Computed values

* SrZn2O3 [Cmc21]: r2SCAN0 enthalpy of formation -2.11 eV per atom
* Sn4S5 [I4/m]: r2SCAN+rVV10 net magnetization 0.00 μB per atom
* Sr3Mg6In5 [Immm]: anisotropic Eliashberg theory in r2SCAN superconducting transition temperature from anisotropic Eliashberg theory in r2SCAN, including any correction for spin-orbit coupling 1.5 K
* NaCaSiO3(OH) [P21]: r²SCAN average volume per atom 11.6 Å³ per atom [experimental value: volume 11.62 Å³/atom (diffraction)]